Compound; Symmetry; System; observed; Theory; Calculated smallest direct gap [eV]
indium gallium aluminum nitride (In₆GaAlN₈); P3m1; +3% biaxial strain parallel to (0001); -; PBE+D3(BJ); 0.363
Lu1 O7 Si2 Y1; C2; ε_[001] = +1.6%, uniaxial; -; PBEsol; 4.759
rock-salt SrO; -; under 6 GPa; SrO (NaCl type, Fm-3m) at ambient pressure: smallest direct gap = 5.79 eV (single crystal, 2 K, direct gap at X point); HSE06@PBE; 5.051
cubic ZrO₂; Fm-3m; -; ZrO2 (monoclinic, P21/c): smallest direct gap = 5.3 eV (electron energy loss spectroscopy); PBEsol; 3.768
anatase HfO₂; -; -; HfO2 (monoclinic, P21/c): smallest direct gap = 5.61 eV (powder, 300 K, diffuse reflectance); rVV10; 4.625
Ge4 S7 Se1; R3m; -; -; B3LYP; 1.284
B1 RbCl; -; under 0.5 GPa; RbCl (rocksalt, Fm-3m) at ambient pressure: band gap = 8.2 eV (80 K, direct, Γ15(3/2)-Γ1 interband threshold, optical absorption); PBEsol; 4.888
barium titanium oxide (BaTiO₃); Pm-3m; lattice parameters set to SrTiO₃ values; unstrained BaTiO3 (Pm-3m): band gap = 3.41 eV (thermal gap from high-temperature equilibrium conductivity (above 600 C), conductivity minimum vs PO2); PBE; 1.967